Computed values

According to HSE06 hybrid DFT, orthorhombic Ba5SSe4 (Immm, no. 71) has a computed smallest direct gap of 2.937 eV and a hole mass (harmonic mean over directions) of 0.516 m_e.

At the HSE06 hybrid DFT level, orthorhombic Rb2PdF3Cl (Amm2, no. 38) (on the lattice of K2PdF3Cl) shows a computed smallest direct gap of 3.638 eV.

According to r2SCAN meta-GGA, In2GaAlP4 (Cm) (-3.6% biaxial strain in the (100) plane, other dimensions held) has a computed smallest direct gap of 1.674 eV.

At the r2SCAN50 level, orthorhombic Zn5S2Se3 (Imm2, no. 44) (+2.4% uniaxial strain along [010], other dimensions held) shows a computed smallest direct gap of 5.095 eV. Measurements on ZnS0.4Se0.6 (alloy, F-43m) find a band gap of 2.83 eV (film, optical transmittance).

At the GW (G0W0@r2SCAN) level, tetragonal MgZn2O3 (P-4m2, no. 115) shows a computed smallest direct gap of 3.066 eV. When MgZn2O3 (alloy, P63mc) is measured, the band gap is 3.99 eV (film, optical transmission).

At the HSEsol level, rhombohedral KInO2 (R3m, no. 160) shows a computed smallest direct gap of 3.868 eV.

At the HSE06+D3(BJ) level, SiP (R-3m) (+1% biaxial strain in the (0001) plane) shows a computed smallest direct gap of 2.564 eV. Experimentally, unstrained SiP (Cmc21) has a band gap of 1.71 eV.

At the DD-r2SCANH+SOC level, tetragonal Fr5HF4 (I4/m, no. 87) shows a computed smallest direct gap of 6.059 eV.

At the GW (G0W0@HSE06) level, orthorhombic B3NP2 (Imm2, no. 44) (+3.6% uniaxial strain along [001], other dimensions held) shows a computed smallest direct gap of 2.373 eV.

According to GLLB-SC, moissanite-6H (carborundum) (+2.4% biaxial strain in the (0001) plane) has a computed smallest direct gap of 4.378 eV. When unstrained SiC (3C, F-43m) is measured, the smallest direct gap is 6.0 eV (298 K).

According to ωB97X, trigonal Cs2CoS2F (P-3m1, no. 164) (+2.25% uniaxial strain along [0001]) has a computed smallest direct gap of 6.954 eV, an energy relative to the unstrained cell of 2.848 meV/atom and a uniaxial stress, positive in tension of 2.281 GPa.

At the WC level, trigonal BaAl2Ge2O8 (P-3, no. 147) shows a computed smallest direct gap of 4.226 eV.

At the r2SCAN meta-GGA level, tetragonal KMgSb (P4/nmm, no. 129) shows a computed smallest direct gap of 1.720 eV.

According to MGGAC, AsGaO2S (P4mm) has a computed smallest direct gap of 2.481 eV.

At the HLE16 level, trigonal HfTi2S6 (P-31m, no. 162) (-0.5% biaxial strain in the (0001) plane) shows a computed smallest direct gap of 0.770 eV.

According to HSE06 hybrid DFT, PbTiO3 (Imma) (on the lattice of PbHfO3) has a computed smallest direct gap of 3.042 eV.